compound  symmetry  system  method  remark  average volume per atom [A^3/atom]  experiment
WSi  P2₁3, No. 198  -  PET-MAD-S 1.6 (machine-learned potential)  -  14.2  -
Cs2TlCrF6  Fm-3m  -  HSE06  -  19.9  -
Nb₂SeS  Cm, No. 8  -  SevenNet-l3i5 (machine-learned potential)  -  17.3  -
Ti₂TaMoCo₁₂  Fmm2, No. 42  at a pressure of 2.5 GPa  PBEsol  -  11.2  -
CH₈N₄O₄S  P-1, No. 2  at a pressure of 0.5 GPa  r2SCAN+D3(BJ)  -  8.3  -
LaY3Ge2Mo2O16  C2  -  r2SCAN  -  12.3  -
Ga₇P₂Bi₂Sb₃  R3m, No. 160  at a pressure of 4 GPa  PBEsol  -  25.2  -
TaNbAs₂  Pc, No. 7  -  r2SCAN  -  17.5  -
Zr3Ru2Si4  C2/m  -  r2SCAN-L  -  16.5  -
ZnVAlO₄  Imma, No. 74  non-spin-polarized  PBEsol  doubtful: it relaxed to a cell whose proportions differ from the given one's by over 8%  9.8  -
scheelite lutetium niobate  -  under biaxial strain of +2.4% in the (001) plane  HSE06  -  12.4  -
Nb₄Mo₈IrRh₃  Cm, No. 8  under biaxial strain of -3% in the (001) plane  SevenNet-0 (machine-learned potential)  -  15.7  -
MgZnO₂  I-42d, No. 122  under biaxial strain of +0.75% in the (001) plane  rigid-ion Morse (force field)  -  11.9  -
B1 beryllium oxide  -  -  revTPSS  -  6.0  BeO (P63mc): volume 6.90 Å³/atom (diffraction)
Ga₂Hf₂O₇  C2/m, No. 12  -  r2SCAN+rVV10  -  12.2  -
Ge₂Sn₂STe₃  P4mm, No. 99  -  LAK  -  31.0  -
ZnS₂C₂O₆F₆  R-3, No. 148  -  r2SCAN+D3(BJ)  -  12.4  -
Y₃AsO₆  R-3, No. 148  -  vdW-DF2  -  15.3  -
CsZn₂I₅  C2, No. 5  -  SCAN  -  41.9  -
YRu₂Zn₃  P6/mmm, No. 191  -  HSE06  -  16.5  -
Mg₂Zn₃SSe₄  R3m, No. 160  -  PET-OMat-S (machine-learned potential)  -  24.2  -
Ba₂FePtO₆  Fm-3m, No. 225  -  MACE-MPA-0 (machine-learned potential)  -  13.5  -
NiAs-type aluminum arsenide  -  uniaxial strain ε = +1% along [0001]  TPSS  -  18.4  unstrained AlAs (F-43m): volume 22.67 Å³/atom (diffraction)
Cd₂Hg₂S₃Se  Pm, No. 6  -  PET-MAD-S 1.6 (machine-learned potential)  -  26.6  -